Simulation summary

| formula | space group | case | functional | remark | result | experimental value |
|---|---|---|---|---|---|---|
| BaIn2O4 | P6_322 | - | r2SCANh+SOC | - | calculated band gap 2.6 eV | BaIn2O4 (monoclinic, P21/c): band gap = 2.8 eV (powder, diffuse reflectance) |
| BeIn2SnAs2P2 | C2 | at 1 GPa | PET-OMat-S (machine-learned potential) | - | lowest optical phonon at the zone centre (negative if imaginary) 67.47 cm⁻¹ | - |
| ε-dititanium nitride | - | - | WC | - | density of states within about 0.2 eV of the Fermi level 0.492 states/eV per atom | - |
| Cd2HgZnSe2S2 | Pmm2 | - | OFR2 | - | energy of formation -0.6 eV per atom | - |
| CsK2Br3 | Immm | - | SevenNet-l3i5 (machine-learned potential) | without LO-TO splitting | top optical phonon 102 cm⁻¹ | - |
| MgLu2SnO6 | R-3 | - | r2SCAN+D3(BJ) | doubtful | hole mass (harmonic mean over directions) 1.957 m_e | - |
| Ti2RuMoC4 | P2/m | - | PET-MAD-S 1.6 (machine-learned potential) | - | bulk modulus 273 GPa | - |
| MgCd2SSe2 | P3m1 | - | LAK | - | mean electron mass 0.24 electron masses | - |
| HgAl4As4Se | R3m | - | PET-OMat-S (machine-learned potential) | - | volume 25 Å³ per atom | - |
| WHfSe3Te | P3m1 | - | rVV10 | - | bulk modulus 40 GPa | - |
| Sn2GeSiO8 | Imm2 | - | HSE06 | - | calculated smallest direct gap 3.569 eV; hole mass (harmonic mean over directions) 1.379 m_e | - |
| Al3GaO6 | Pc | +2% uniaxial strain along [010] | HSE06 | - | calculated smallest direct gap 6.290 eV | Al3GaO6 (alloy, R-3c): band gap = 7.88 eV (film, XPS energy-loss onset) |
| Ta4Ni3 | P6/mmm | - | HSEsol | - | volume 14 Å³ per atom | - |
| CdZnSe2 | P-4m2 | -1% biaxial strain in the (001) plane | rMGGAC | doubtful: the pseudopotential, basis or grid may have caused an error | calculated smallest direct gap 2.117 eV | unstrained CdZnSe2 (alloy, F-43m): band gap = 2.1 eV (experimental value quoted from Adachi's 2009 compilation) |
| Ag2SnCl6 | R-3 | - | r2SCAN+SOC | doubtful | hole mass (harmonic mean over directions) 4.340 m_e | - |
| Ga2AlP2As | P-3m1 | - | PBEsol | - | lattice constant a 3.601 Å; lattice constant c 9.111 Å; density 4.922 g/cm³; mean distance to the nearest neighbour 2.547 Å; shortest distance from Ga to its first shell of neighbours 2.518 Å; longest distance from Ga to its first shell of neighbours 2.675 Å | - |
| CaPbF6 (calcium hexafluoroplumbate) | R-3 | - | r2SCAN | - | calculated band gap 4.5 eV | - |
| BaMg4Ga2Pb | P4/mmm | - | PET-OMAD-S (machine-learned potential) | without LO-TO splitting | top optical phonon 226 cm⁻¹ | - |
| CaCu2Si | R-3m | - | BEEF-vdW | - | volume 18 Å³ per atom | - |
| HfPdAl2 | P4/mmm | - | N12 | - | density of states within about 0.2 eV of the Fermi level 0.412 states/eV per atom; mean Fermi velocity 6.155 10⁵ m/s | - |
| TiNbCN | I-4m2 | - | HSE03 | - | density of states within about 0.2 eV of the Fermi level 0.300 states/eV per atom | - |
| Rb2TiBr4I2 | C2/m | - | PBEsol | doubtful | hole mass (harmonic mean over directions) 1.351 m_e | - |
| Mg4LaSi3 | P4/mmm | on the lattice of Mg4LaGa3 | PBEsol | - | density of states within about 0.2 eV of the Fermi level 0.347 states/eV per atom | - |
| CuPN2 | I-42d | -2.4% biaxial strain in the (110) plane | PBEsol | - | static permittivity 11 | - |
| LaInSi2 | P-3m1 | - | HSE06 | - | density of states within about 0.2 eV of the Fermi level 0.215 states/eV per atom; shear modulus (Hill average) 36.65 GPa; Young's modulus (Hill average) 93.53 GPa; elastic constant C11 125.8 GPa; elastic constant C12 49.21 GPa; elastic constant C13 44.17 GPa | - |
| Mg3BN3 | P4/mmm | - | HSE06 | - | energy of formation -0.8 eV per atom | - |
| MgZnS2 | Pmmn | - | HSE06 | doubtful: it includes the strain energy of another functional's geometry | energy of formation -1.1 eV per atom | - |
| InBPAs | Pmm2 | - | PBEsol | - | transverse speed of sound in a polycrystal 2.880 km/s; elastic Debye temperature 360.6 K | - |
| LuScAs2O8 | I-4m2 | +3% shear strain between [001] and [100] | PET-MAD-S 1.6 (machine-learned potential) | - | energy relative to the unstrained cell 2.650 meV/atom; shear stress 2.338 GPa | - |
| LaCo2NiCu2 | Cccm | - | r2SCAN | doubtful: the average over energy may be far from the value at the Fermi level itself, and can even change the other way | density of states within about 0.4 eV of the Fermi level 0.603 states/eV per atom | - |
| ZnSiS3 | R-3 | - | r2SCAN+D3(BJ)-ATM | - | mean electron mass 0.52 electron masses | - |
| NaGaO2 (sodium gallate) | I-42d | -3% biaxial strain in the (100) plane, other dimensions held | mTASK | - | calculated smallest direct gap 5.411 eV | - |